First-principles data

hcp copper, Zn_Cu, doped with 6.25% zinc and biaxially strained by -1.2% in the (0001) plane by LDA (VWN) → density of states within about 0.4 eV of the Fermi energy 0.311 states/eV per atom
TaNbCN (space group R3m), neutral O_i, 28-atom host supercell by vdW-DF → density of states within about 0.4 eV of the Fermi energy 0.302 states/eV per atom
TiCuAl4 (space group Cmmm), neutral Al_Cu, 24-atom cell, chemical potentials of the pure elements by SCAN (remark: doubtful: it includes the strain energy of another functional's geometry) → E_form 0.94 eV
Pt2GeSi (space group Pmma) by PET-MAD-S 1.6 (machine-learned potential) → polycrystalline shear modulus in the Voigt-Reuss-Hill approximation 40.19 GPa, isotropic Young's modulus in the Voigt–Reuss–Hill (VRH) scheme 111.0 GPa
LaSi2TaO8 (space group I-4m2) by MACE-MPA-0 (machine-learned potential) (remark: without LO-TO splitting) → highest-frequency Γ mode without LO–TO splitting 1001 cm-1
TaMnSi4(100) slab (space group C2/m), thickness t = 3.9 Å by PET-OMat-S (machine-learned potential) → specific surface energy 1.72 J/m^2
Mg3BrCl5, sheet by r²SCAN+D3(BJ) → computed VBM–CBM gap 6.67 eV
InAlMgO4 (space group R3m) by DFT (PBEsol) → CBM effective mass 0.30 m₀
hexagonal ReB2 (space group P63/mmc), Mo substituting for Re, 12.5% Mo by DFT-LDA → density of states within about 0.4 eV of the Fermi energy 0.235 states/eV per atom
orthorhombic vanadium pentoxide (space group Pmmn) by HSE06 hybrid DFT → computed E_g^dir 3.600 eV; vs experiment: smallest direct gap 2.3 eV (powder, diffuse reflectance)
RbAuSe (space group Cmcm), neutral Au_Se, (100) biaxial strain ε = +1.6%, 24-atom cell, relative to the pure elements by DFT (PBEsol) → E_form 2.86 eV
Ni3Sn4 (space group C2/m) by DFT-LDA (remark: doubtful: it includes the strain energy of another functional's geometry) → ΔH_f -0.21 eV/atom; vs experiment: formation enthalpy -168 kJ/mol